DFT results

LDA run on orthorhombic RuCo4Al5 [Cmmm], -2.4% biaxial strain in the (001) plane finished: theoretical band gap = 0.00 eV
HSE12s run on PtS2 [P63mc], on the lattice of PbS2 finished: theoretical band gap = 1.34 eV; vs measured: unstrained PtS2 (P-3m1): band gap 0.95 eV (layer-type structure)
LDA run on monoclinic ZrS3 (zirconium trisulfide) [P2_1/m], -2.25% uniaxial strain along [001], other dimensions held finished: theoretical band gap = 0.94 eV; vs measured: unstrained ZrS3 (P21/m): band gap 2.0 eV (roughly, at an unstated temperature)
HSE06 run on orthorhombic GeSiC [Ima2] finished: theoretical band gap = 0.00 eV
r2SCAN run on tetragonal MgScAg2 [P4/mmm], on the lattice of MgYAg2 finished: theoretical band gap = 0.00 eV
PBEsol run on rhombohedral HfZrTaTe6 [R3] finished: theoretical band gap = 0.00 eV
PBEsol+SOC run on cubic Co2NiAl [Fm-3m], -1.6% uniaxial strain along [111] finished: theoretical band gap = 0.00 eV
PBEsol run on cubic Sr2ScAuO6 [Fm-3m] finished: theoretical band gap = 1.58 eV
MN15 run on α-lead(II) oxide [P4/nmm], +2% uniaxial strain along [100] finished: theoretical band gap = 3.40 eV; vs measured: unstrained PbO (α-PbO litharge, tetragonal, P4/nmm): band gap 1.92 eV
r²SCAN+D3(BJ) run on monoclinic Hf2Ti2SnS10 [C2/m], +0.8% biaxial strain in the (100) plane finished: theoretical band gap = 0.70 eV
HSEsol run on BiSbTe3, free-standing 2D crystal, +2% uniaxial strain along a shortest lattice vector finished: theoretical band gap = 1.04 eV
HSE06 run on rhombohedral HfZr3S6Se2 [R-3m], on the lattice of TiZr3S6Se2 finished: theoretical band gap = 0.70 eV
HSE06 run on Ag5PS4Cl2 [Amm2] finished: theoretical band gap = 2.71 eV; vs measured: optical gap 2.71 eV (at room temperature, by diffuse reflectance)
HSE06 run on Cd2SeTe [P3m1] finished: theoretical band gap = 1.04 eV
LAK run on BaCaIr3Rh [R-3m] finished: theoretical band gap = 0.00 eV
HSE06 run on trigonal NiTi [P-3], -2% biaxial strain in the (0001) plane finished: theoretical band gap = 0.00 eV; vs measured: unstrained NiTi (austenite, Pm-3m): band gap 0 eV (metallic, no gap)